Computed values

(0 0 1)-oriented FeB-type MnB surface, 6.1-Å-thick slab
functional: vdW-DF-C09
net magnetic moment: 0.7 μB per atom

(0 0 1)-oriented CoCu$_{2}$ surface (I4/mmm, tetragonal), 16.9-Å-thick slab
functional: GGA-PBE
net magnetic moment: 0.6 μB per atom

(1 1 1)-oriented Co surface (Fm-3m, cubic), 10.0-Å-thick slab
functional: WC
net magnetic moment: 1.6 μB per atom

(10-10)-oriented BaMoS$_{3}$ surface (P6$_{3}$/mmc, hexagonal), 17.3-Å-thick slab
functional: GGA-PBEsol
net magnetic moment: 0.3 μB per atom

(11-20)-oriented PdNi surface (R-3m, rhombohedral), 5.3-Å-thick slab
functional: GGA-PBE
net magnetic moment: 0.6 μB per atom

(10-10)-oriented Mn$_{2}$NiO$_{3}$ surface (P-3m1, trigonal), 8.0-Å-thick slab
functional: GGA-PBEsol
remark: doubtful
net magnetic moment: 1.3 μB per atom

fcc Fe (Fm-3m, cubic)
functional: GGA-PBE
net magnetic moment: 1.1 μB per atom
expt.: Fe (fcc, Fm-3m): saturation moment per atom = 2.5 μB (film, metastable fcc, epitaxial, high-spin, lattice constant 3.65 A)

FeMo2 (P-3m1)
functional: GGA-PBE
net magnetic moment: 0.8 μB per atom

(1 0 1)-oriented L10 NiFe surface, 12.4-Å-thick slab
functional: GGA-PBE
net magnetic moment: 1.7 μB per atom

(0001)-oriented Fe$_{2}$O$_{3}$ surface (R-3c, rhombohedral), 6.6-Å-thick slab
functional: AM05
net magnetic moment: 0.9 μB per atom

L10 FePd (P4/mmm)
functional: BLYP
net magnetic moment: 1.6 μB per atom
expt.: Fe0.5Pd0.5 (alloy, Fm-3m): saturation moment per atom = 1.586 μB

(11-20)-oriented MnZnOS surface (P3m1, trigonal), 7.3-Å-thick slab
functional: LDA+U
net magnetic moment: 1.2 μB per atom